Simulation summary

With DFT-LDA, we obtain for Ga2Te2S3 [C2/m, #12] a mean atomic volume of 23.8 A^3/atom.
Calculations on PtTeO4 [I-4] with TM yield a mean atomic volume of 14.4 A^3/atom.
Calculations on InGa2N2Sb [P1, #1] with r2SCAN meta-GGA yield a mean atomic volume of 17.3 A^3/atom.
With SOGGA, we obtain for Sr2CaO3 [P-3m1, #164] a mean atomic volume of 15.7 A^3/atom.
With r2SCAN meta-GGA, we obtain for BaSrInGaAl2 [Imm2, #44] a mean atomic volume of 28.4 A^3/atom.
In experiments on YCo2B2 (I4/mmm), the volume is 11.84 Å³/atom (diffraction). With r2SCAN meta-GGA, we obtain for YCo2B2 [Fddd, #70] a mean atomic volume of 11.9 A^3/atom.
With PET-OMAD-S (machine-learned potential), we obtain for zincblende SiGe (at a pressure of 3 GPa) a mean atomic volume of 20.5 A^3/atom.
With DFT (PBEsol), we obtain for Na2LiTaO4 [Cm, #8] a mean atomic volume of 11.4 A^3/atom.